Calculated properties

According to GGA-PBEsol, CaPdAgSi2 (space group I-4m2) (remark: without LO-TO splitting) has a maximum zone-center phonon frequency (no LO-TO splitting) of 421 1/cm.

According to MACE-MPA-0 (machine-learned potential), Ag2CaCl4 (space group C2/m, #12) (remark: without LO-TO splitting) has a maximum zone-center phonon frequency (no LO-TO splitting) of 225 1/cm.

According to HSE, Y2CoZnC (space group P4/mmm) (remark: without LO-TO splitting) has a maximum zone-center phonon frequency (no LO-TO splitting) of 754 1/cm.

According to MACE-MPA-0 (machine-learned potential), C4Hf2NbSi (space group P3m1, #156) (keeping the NbTi2SiC4 lattice) (remark: without LO-TO splitting) has a maximum zone-center phonon frequency (no LO-TO splitting) of 696 1/cm.

According to GGA-PBEsol, Ga3In2SiY6 (space group I4mm, #107) (remark: without LO-TO splitting) has a maximum zone-center phonon frequency (no LO-TO splitting) of 252 1/cm.

According to HSE, Si3Sn (space group P-3m1, #164) (remark: without LO-TO splitting) has a maximum zone-center phonon frequency (no LO-TO splitting) of 490 1/cm.

At the PET-OMAD-S (machine-learned potential) level, Mg3Hg3Se5Te (space group P3m1) (remark: without LO-TO splitting) shows a maximum zone-center phonon frequency (no LO-TO splitting) of 286 1/cm.

At the GGA-PBEsol level, AlPS4 (space group I-4, #82) (+1.5% equibiaxial strain in (001)) (remark: without LO-TO splitting) shows a maximum zone-center phonon frequency (no LO-TO splitting) of 543 1/cm.

According to r2SCAN+D3(BJ), HfS4Se2Sn2 (space group Cm, #8) (+1.2% equibiaxial strain in (001)) (remark: without LO-TO splitting) has a maximum zone-center phonon frequency (no LO-TO splitting) of 322 1/cm.

At the HSE level, BrF2Rb (space group P63/mmc, #194) (remark: without LO-TO splitting) shows a maximum zone-center phonon frequency (no LO-TO splitting) of 513 1/cm.

According to PET-MAD-S 1.6 (machine-learned potential), Rh5Ti (space group Cmmm, #65) (uniaxially strained by +2% along [001]) (remark: without LO-TO splitting) has a maximum zone-center phonon frequency (no LO-TO splitting) of 245 1/cm.

At the PET-MAD-S 1.6 (machine-learned potential) level, SrAsPN4 (space group Cc) (remark: without LO-TO splitting) shows a maximum zone-center phonon frequency (no LO-TO splitting) of 1043 1/cm.

At the r²SCAN level, Al4Cu (space group R-3m, #166) (remark: without LO-TO splitting) shows a maximum zone-center phonon frequency (no LO-TO splitting) of 325 1/cm.

According to r²SCAN, Ge2W (space group I4/mmm, #139) (remark: without LO-TO splitting) has a maximum zone-center phonon frequency (no LO-TO splitting) of 271 1/cm.

According to GGA-PBEsol, AgF8Y2 (space group C2/m, #12) (keeping the La2AgF8 lattice) (remark: without LO-TO splitting) has a maximum zone-center phonon frequency (no LO-TO splitting) of 406 1/cm.

At the r2SCAN+D3(BJ)-ATM level, BCl2KSe3Zn2 (space group R32, #155) (remark: without LO-TO splitting) shows a maximum zone-center phonon frequency (no LO-TO splitting) of 754 1/cm.

At the GGA-PBEsol level, 8H-CSi (under an applied pressure of 2.5 GPa) (remark: without LO-TO splitting) shows a maximum zone-center phonon frequency (no LO-TO splitting) of 952 1/cm. As measured, CSi (3-layer polytype, F-43m) at ambient pressure has a highest zone-centre phonon of 795 cm⁻¹ (Raman).

According to r²SCAN, IrMo3Zr2 (space group R-3m, #166) (remark: without LO-TO splitting) has a maximum zone-center phonon frequency (no LO-TO splitting) of 297 1/cm.

According to GGA-PBEsol, Al2BaBi2O7 (space group R32, #155) (-0.75% equibiaxial strain in (0001)) (remark: without LO-TO splitting) has a maximum zone-center phonon frequency (no LO-TO splitting) of 916 1/cm.

At the GGA-PBEsol level, NiAs-type PtSn (-1.5% equibiaxial strain in (0001)) (remark: without LO-TO splitting) shows a maximum zone-center phonon frequency (no LO-TO splitting) of 187 1/cm.

According to SevenNet-l3i5 (machine-learned potential), GePd6Si2 (space group P-6, #174) (remark: without LO-TO splitting) has a maximum zone-center phonon frequency (no LO-TO splitting) of 343 1/cm.

According to r²SCAN, Al2AsP (space group Pmc21, #26) (under an applied pressure of 4 GPa) (remark: without LO-TO splitting) has a maximum zone-center phonon frequency (no LO-TO splitting) of 454 1/cm.

At the r²SCAN level, GaMn (space group P213, #198) (remark: without LO-TO splitting) shows a maximum zone-center phonon frequency (no LO-TO splitting) of 249 1/cm.

According to PET-OMAD-S (machine-learned potential), CdSe4Zn3 (space group R3m, #160) (-1.2% equibiaxial strain in (11-20)) (remark: without LO-TO splitting) has a maximum zone-center phonon frequency (no LO-TO splitting) of 238 1/cm.